Computed values

Calculations on CuS (space group Fm-3m, no. 225) with rev-vdW-DF2 yield an atomic volume of 14.4 Å^3/atom. Experiment gives CuS (P63/mmc) a volume of 16.82 Å³/atom (55 K, diffraction).
Calculations on Ru11Ir (space group Pmm2, no. 25) with GFN1-xTB (tight binding) yield an atomic volume of 14.1 Å^3/atom.
Calculations on α-GaN with PBEsol yield an atomic volume of 11.4 Å^3/atom. Experimentally, it has a volume of 11.52 Å³/atom (diffraction).
Calculations on CaPbTi2O6 (space group P4/mmm) (at 8 GPa) with PBE yield an atomic volume of 11.6 Å^3/atom.
Calculations on ScAl3N4 (space group Cm, no. 8) with PBE yield an atomic volume of 11.6 Å^3/atom.
With PBEsol, we obtain for Mn3GaN (space group Pm-3m) (spins alternating (111) planes) an atomic volume of 10.4 Å^3/atom. In the lab, Mn3GaN (Pm-3m) shows a volume of 11.85 Å³/atom (diffraction).
Calculations on Mo2S3Se (space group P3m1, no. 156) (-3% [0001] uniaxial strain) with vdW-DF-cx yield an atomic volume of 17.8 Å^3/atom.
With PET-OMat-S (machine-learned potential), we obtain for KLaHfNbO6 (space group F-43m, no. 216) (at p = 2.5 GPa) an atomic volume of 13.6 Å^3/atom.
With r2SCAN, we obtain for Cs2LiSbI6 (space group Fm-3m) (at 6 GPa) an atomic volume of 34.7 Å^3/atom.
Calculations on YGa2 (space group P6/mmm, no. 191) with PBEsol yield an atomic volume of 20.2 Å^3/atom. In the lab, YGa2 (P6/mmm) shows a volume of 21.10 Å³/atom (diffraction).
With PET-OMat-S (machine-learned potential), we obtain for IrSi (space group F-43m, no. 216) (at p = 12 GPa) an atomic volume of 17.8 Å^3/atom. Measurements on IrSi (Pnma) at ambient pressure find a volume of 13.99 Å³/atom (diffraction).
With PET-OMat-S (machine-learned potential), we obtain for HfZr2NbO8 (space group R-3m, no. 166) (at p = 7.5 GPa) an atomic volume of 10.7 Å^3/atom.
With LAK, we obtain for cubic BaTiO3 an atomic volume of 13.2 Å^3/atom. In the lab, it shows a volume of 12.86 Å³/atom (diffraction).
Calculations on hcp Os (ε_biax = +3% in the (11-20) plane) with LDA yield an atomic volume of 14.4 Å^3/atom. In the lab, unstrained Os (P63/mmc) shows a volume of 13.98 Å³/atom (diffraction).
Calculations on CaGeCS (space group Pmm2, no. 25) with PET-MAD-S 1.6 (machine-learned potential) yield an atomic volume of 19.7 Å^3/atom.
With LDA, we obtain for Ag4AuCuSn2 (space group Amm2, no. 38) an atomic volume of 17.2 Å^3/atom.
Calculations on Nb2Se3 (space group P2_1/m, no. 11) (ε_biax = -1.5% in the (001) plane) with r2SCAN yield an atomic volume of 20.2 Å^3/atom. When unstrained Nb2Se3 (P21/m) is measured, the volume is 20.02 Å³/atom (diffraction).
With PBEsol, we obtain for Pb2SSe (space group P4/mmm, no. 123) (ε_biax = +2.4% in the (001) plane) an atomic volume of 28.2 Å^3/atom.
With PBEsol, we obtain for HfZrSi2O8 (space group I-4m2) (-3% biaxial strain in the (110) plane) an atomic volume of 10.5 Å^3/atom.
With r2SCAN, we obtain for K2SeBr6 (space group Fm-3m, no. 225) an atomic volume of 32.0 Å^3/atom. Measurements on it find a volume of 30.91 Å³/atom (diffraction).
Calculations on tetragonal WSi2 (space group I4/mmm, no. 139) with LDA yield an atomic volume of 13.2 Å^3/atom. When WSi2 (I4/mmm) is measured, the volume is 13.48 Å³/atom (diffraction).
Calculations on MgScGaO4 (space group R3m, no. 160) (ε_biax = +1.5% in the (0001) plane) with SevenNet-l3i5 (machine-learned potential) yield an atomic volume of 11.8 Å^3/atom.
Calculations on NbAg3 (space group Pm-3m, no. 221) with MACE-MPA-0 (machine-learned potential) yield an atomic volume of 18.5 Å^3/atom.
Calculations on Co3Au3Sn2 (space group Amm2, no. 38) (-1% [100] uniaxial strain) with MACE-MPA-0 (machine-learned potential) yield an atomic volume of 17.2 Å^3/atom.
Calculations on SnSi3Ge4 (space group P-43m, no. 215) (ε_biax = -2.25% in the (111) plane) with GFN1-xTB (tight binding) yield an atomic volume of 23.4 Å^3/atom.
Calculations on In2GaAlP4 (space group P3m1, no. 156) (P3m1 configuration, 10% heteroatomic pairs) with PET-OMAD-S (machine-learned potential) yield an atomic volume of 22.8 Å^3/atom.
Calculations on Ti5CN4 (space group R-3m, no. 166) with GFN1-xTB (tight binding) yield an atomic volume of 9.3 Å^3/atom.
Calculations on CoRu2 (space group P-3m1) with PBEsol yield an atomic volume of 12.4 Å^3/atom.
Calculations on cubic NbC with AM05 yield an atomic volume of 11.0 Å^3/atom. In the lab, it shows a volume of 11.16 Å³/atom (diffraction).
Calculations on CoMnO3 (space group R-3, no. 148) (+3% [0001] uniaxial strain) with PBEsol yield an atomic volume of 9.2 Å^3/atom.
With MACE-MPA-0 (machine-learned potential), we obtain for Mn3Cd3O8 (space group C2/m) (+1.5% uniaxial strain along [010]) an atomic volume of 12.9 Å^3/atom.
With WC, we obtain for ReO3-type AlF3 (ε_biax = +1% in the (001) plane) an atomic volume of 12.1 Å^3/atom. Experimentally, unstrained AlF3 (R-3c) has a volume of 10.92 Å³/atom (diffraction).